With r2SCANh, we obtain for baddeleyite-type titania (P2₁/c, No. 14) a magnetization M of 0.0 Bohr magnetons per atom.

With r2SCAN+U, we obtain for Co3 Ge2 Li1 O8 (C2/m, No. 12) a volume per atom of 10 A^3/atom.

Measurements on Ba3 O1 Si1 (Pnma) find a band gap of 0.62 eV (orthorhombic inverse perovskite, ceramic, 300 K, diffuse reflectance). Calculations on Ba3 O1 Si1 (Pnma, No. 62) with HSE06 yield a computed E_g of 0.7 eV.

Calculations on Br1 Cs1 F2 (R3̄m, No. 166) with r2SCAN+rVV10 yield a magnetization M of 0.0 Bohr magnetons per atom.

With r2SCAN+rVV10, we obtain for Hg2PtI6 (P21/c) a magnetization M of 0.0 Bohr magnetons per atom.

Calculations on Cl7 Fe1 Te1 (R3m, No. 160) with PBE yield a formation enthalpy of -0.7 eV per atom.

With r2SCAN, we obtain for B1 Cs4 I3 Se2 (P2/m, No. 10) a volume per atom of 45 A^3/atom.

With PBE, we obtain for Al1 Li2 Pt1 (F4̄3m, No. 216) a computed E_g of 0.0 eV.

Calculations on ZnBeS2 (P41212) with PBE yield a computed E_g (direct) of 3.46 eV.

Calculations on Br2 O1 Si1 (I4̄, No. 82) with r2SCAN yield a theoretical density of 2.70 g/cm^3, a signed distance to the hull of all other phases (positive above) of 34 meV per atom and a cohesive energy of 4.22 eV per atom.

In the lab, Ba2 S3 Zn1 (Pnma) shows a volume of 26.74 Å³/atom (diffraction). With r2SCANh, we obtain for Ba2 S3 Zn1 (Pnma, No. 62) a volume per atom of 27 A^3/atom.

Experimentally, MgMn2O4 (I41/amd) has a volume of 10.88 Å³/atom (diffraction). Calculations on magnesium manganite (I4₁/amd, No. 141) with PBE+U yield a volume per atom of 11 A^3/atom.

Experiment gives GeSb4Te7 (P-3m1) a density of 6.503 g/cm³ (trigonal, calculated from lattice parameters). Calculations on trigonal GST-147 with r2SCAN+rVV10 yield a theoretical density of 6.35 g/cm^3, a signed distance to the hull of all other phases (positive above) of 2 meV per atom and a cohesive energy of 2.85 eV per atom.

With r2SCAN, we obtain for SrCrO2 (P4/mmm) a formation enthalpy of -2.5 eV per atom.

With r2SCAN, we obtain for MgBe4B3 (P4/mmm) a rigidity modulus of 128 GPa and a tensile modulus of 295 GPa.

As measured, ZnS (sphalerite, F-43m) has a band gap of 3.7 eV (0 K). Calculations on 15R-ZnS (R3m) with r2SCAN yield a computed E_g of 2.8 eV.

Calculations on Ca1 Cl4 Na1 Rb1 (P4₁22, No. 91) with r2SCAN+rVV10 yield a formation enthalpy of -2.4 eV per atom.

With r2SCAN+U, we obtain for F30 Mg1 V4 Zr5 (R3̄, No. 148) a theoretical density of 3.19 g/cm^3.

Calculations on Cs2 Pb1 Sn1 Te4 (I4̄2m, No. 121) with r2SCAN+rVV10 yield a formation enthalpy of -0.8 eV per atom.

Calculations on Cu1 Fe1 K1 S2 (I4̄m2, No. 119) with r2SCAN yield a formation enthalpy of -0.8 eV per atom.

Calculations on Au1 Er1 Ge1 (P6₃mc, No. 186) with PBE (remark: 4f moments left out) yield a magnetization M of 0.0 Bohr magnetons per atom.

Calculations on Be1 O3 Si1 (C222₁, No. 20) with r2SCAN0 yield a magnetization M of 0.0 Bohr magnetons per atom.

Calculations on Cu1 La1 S2 (Pnma, No. 62) with PBE yield a formation enthalpy of -1.4 eV per atom.

Calculations on Ag2 Se4 Sr1 Zr1 (I222, No. 23) with HSEsol yield a computed E_g (direct) of 1.23 eV, a theoretical density of 5.63 g/cm^3 and a signed distance to the hull of all other phases (positive above) of 129 meV per atom.

Calculations on kalicinite (potassium hydrogen carbonate) with DD-r2SCANH yield a DD-r²SCANH E_g(min. direct) − E_g(fundamental) of 0.00 eV.

With r2SCAN, we obtain for Li2 Mn2 O3 Tl13 (C2/m, No. 12) a maximum magnetic moment on an individual atom of 4.10 μB, a magnetisation μ_0M of 0.00 T, an abs((N_↑ − N_↓)/(N_↑ + N_↓)) at E_F of 0.0 % and a ferromagnetic stabilization energy relative to the lowest competing magnetic order of -23 meV per magnetic atom.

Calculations on Cs2AgZrF8 (P4/m) with r2SCAN yield a theoretical density of 4.44 g/cm^3, a signed distance to the hull of all other phases (positive above) of 60 meV per atom and a cohesive energy of 4.47 eV per atom.

With r2SCAN, we obtain for Al1 K1 P2 S6 (Fdd2, No. 43) a volume per atom of 26 A^3/atom.

Calculations on beryllium silicon nitride (P4̄m2, No. 115) with HSE06 yield a formation enthalpy of -1.3 eV per atom.

Calculations on Ca1 H7 Zr2 (I4₁md, No. 109) with r2SCAN yield a magnetization M of 0.0 Bohr magnetons per atom.

With r2SCAN+rVV10, we obtain for Au1 Cs1 Te1 (Pmma, No. 51) (gap: HSE06, wavelength: 589, thickness: 500) a computed E_P at the smallest direct gap of 0.04 eV.

With r2SCAN+rVV10, we obtain for Cs1 Fe2 Se3 (Cmcm, No. 63) a theoretical density of 4.85 g/cm^3, a signed distance to the hull of all other phases (positive above) of -44 meV per atom and a cohesive energy of 3.94 eV per atom.